Calculations on NiTiF6 [Fm-3m] with PET-OMat-S (machine-learned potential) yield a bulk elastic modulus of 89 GPa.

Calculations on TiWS2Se2 [P-6m2, hexagonal] with LDA (remark: doubtful: it includes the strain energy of another functional's geometry) yield a formation energy of -0.97 eV/atom.

Calculations on a 2D sheet of VBiBr6 with WC yield an E_vac − E_CBM of 5.71 eV.

Calculations on MnFeAs [P4/nmm] with LDA (remark: doubtful: it includes the strain energy of another functional's geometry) yield a formation energy of -0.17 eV/atom.

With PBE, we obtain for MnFeCoNi5 [Pmm2] (+1% biaxial strain in the (001) plane) a calculated energy band gap of 0.00 eV.

Calculations on ordered MgTe0.75S0.25 [Cm, monoclinic] with AM05 (remark: doubtful: it includes the strain energy of another functional's geometry) yield a formation energy of -0.90 eV/atom.

Calculations on ordered In0.25Ga0.25Al0.5P [P3m1, trigonal] (ordered, space group P3m1, 30% unlike pairs) with MACE-MPA-0 (machine-learned potential) yield an energy relative to the P3m1 ordering with 40% unlike pairs of 0.197 meV per atom.

Calculations on Al3P2As [I-4m2] with PET-OMAD-S (machine-learned potential) yield a G_VRH of 40.13 GPa, an isotropic Young's modulus in the Voigt–Reuss–Hill (VRH) scheme of 102.7 GPa, a C11 of 140.0 GPa, a C12 of 34.54 GPa, a C13 of 59.86 GPa and a C33 of 112.5 GPa.

Calculations on Pb3Sr [Pm-3m, cubic] (-3% equibiaxial strain in (001)) with SevenNet-0 (machine-learned potential) yield an energy relative to the unstrained structure of 6.858 meV per atom and an avg. in-plane stress (+ = tension) of -1.190 GPa.

With PBEsol, we obtain for CrTi2VC4 [C2/m] an average volume per atom of 9.1 A^3/atom.

Measurements on unstrained GaN (F-43m) find a highest zone-centre phonon of 552 cm⁻¹. Calculations on zinc-blende GaN [F-43m, cubic] (+2.25% [111] uniaxial strain) with PBE (remark: without LO-TO splitting) yield a highest phonon wavenumber at q = 0 (without LO–TO splitting) of 508 1/cm.

With PBEsol, we obtain for LaFeGe [P-62m] a formation energy of -0.33 eV/atom.

Calculations on ordered GeS0.5Se0.5 [R-3m, rhombohedral] with PBEsol yield a C44 of 73.37 GPa, an isotropic Poisson ratio (VRH) of 0.201, a polycrystalline P-wave velocity of 5.111 km s⁻¹, a transverse sound velocity v_t of the polycrystalline aggregate of 3.126 km s⁻¹ and a Debye temperature (elastic) of 377.1 K.

With PBEsol, we obtain for Sn2CGe [P3m1, trigonal] a D(E) averaged from about 0.2 eV below to about 0.2 eV above E_F of 0.194 states/eV per atom.

With r2SCAN, we obtain for WZrO5 [Pm, monoclinic] (-1% equibiaxial strain in (001)) a lattice parameter a of 3.845 angstrom, a unit-cell parameter b of 3.756 angstrom, a c lattice constant of 6.575 angstrom, a crystal density of 6.248 g/cm3, an average nearest-neighbor distance of 1.895 angstrom and a smallest first-neighbour distance of tungsten of 1.783 angstrom.

Calculations on LaScIn2O6 [P-6m2, hexagonal] with PBEsol yield a C13 of 76.37 GPa, a C33 of 186.4 GPa, a C44 of 31.77 GPa and an isotropic Poisson ratio (VRH) of 0.418.